First-principles data

According to r2SCAN, monoclinic B2GdNi2 (No. 15) has an atomic volume of 12.2 Å3/atom.
Experimentally, NaAl(CO3)(OH)2 (Imma) has a volume of 9.84 Å³/atom (diffraction). At the r2SCAN level, orthorhombic NaAl(CO3)(OH)2 (No. 74) shows an atomic volume of 9.7 Å3/atom.
At the r2SCAN level, monoclinic CuSiSr2 (No. 11) shows an atomic volume of 29.1 Å3/atom.
According to vdW-DF3-opt2, monoclinic SSeSi (No. 14) has an atomic volume of 24.5 Å3/atom.
At the r2SCAN level, orthorhombic BeZr (No. 63) shows an atomic volume of 16.2 Å3/atom.
As measured, Zn2Zr (Fd-3m) has a volume of 16.86 Å³/atom (diffraction). According to r2SCAN, MgCu2-type Zn2Zr has an atomic volume of 16.6 Å3/atom.
According to r2SCAN+rVV10, tetragonal CuGeInSe4 (No. 82) has an atomic volume of 25.1 Å3/atom.
At the r2SCAN+rVV10 level, hexagonal Cu(CO3)(OH) (No. 176) shows an atomic volume of 13.7 Å3/atom.
According to r2SCAN, cubic CaO12Pt4Zn3 (No. 204) has an atomic volume of 10.8 Å3/atom.
According to HSE06, triclinic Ca2MoO5 (No. 1) has an atomic volume of 14.4 Å3/atom.
At the r2SCAN+rVV10 level, tetragonal As4BeCdGe2 (No. 82) shows an atomic volume of 22.2 Å3/atom.
At the r2SCAN+rVV10 level, Cs2TeSe4 (C2/m) shows an atomic volume of 35.1 Å3/atom.
According to r2SCAN, hexagonal CaP (No. 189) has an atomic volume of 24.1 Å3/atom.
At the r2SCAN level, rhombohedral Cu12Ni5Sr2 (No. 166) shows an atomic volume of 13.6 Å3/atom.
According to r2SCAN+U+rVV10, Cu3MgV4O14 (P1) has an atomic volume of 13.1 Å3/atom.
According to r2SCAN+rVV10, Na2Sn2O3 (I213) has an atomic volume of 16.1 Å3/atom.
At the r2SCAN level, cubic Fe15Pd (No. 221) shows an atomic volume of 12.0 Å3/atom.
At the r2SCAN+rVV10 level, orthorhombic Ho4InSe2 (No. 63) shows an atomic volume of 26.1 Å3/atom.
Experiment gives B4Ga3NdO12 (R32) a volume of 9.77 Å³/atom (diffraction). According to r2SCAN+rVV10, rhombohedral B4Ga3NdO12 (No. 155) has an atomic volume of 9.7 Å3/atom.
At the r2SCAN level, rhombohedral B3Ca3InO9 (No. 148) shows an atomic volume of 11.6 Å3/atom.
In the lab, YCo3 (R-3m) shows a volume of 14.79 Å³/atom (diffraction). According to r2SCAN, YCo3 (Cmcm) has an atomic volume of 14.7 Å3/atom.
At the r2SCAN+rVV10 level, orthorhombic Bi2S2Se (No. 62) shows an atomic volume of 26.1 Å3/atom.
According to r2SCAN+U, triclinic CuMo2O8Zn (No. 1) has an atomic volume of 14.3 Å3/atom.
At the r2SCAN+rVV10 level, Ag2HgGeSe3S (Pmn21) shows an atomic volume of 25.1 Å3/atom.